Computed values

crystal  symmetry  method  remark  calculated band-gap energy [eV]  experiment
nickel(II) tungstate  P2/c  GW (G0W0@r2SCAN)  not the ground state  3.57  optical gap 3.0 eV (from a Tauc plot that assumes an indirect gap, at room temperature, by optical absorption, on a platelet of compacted powder)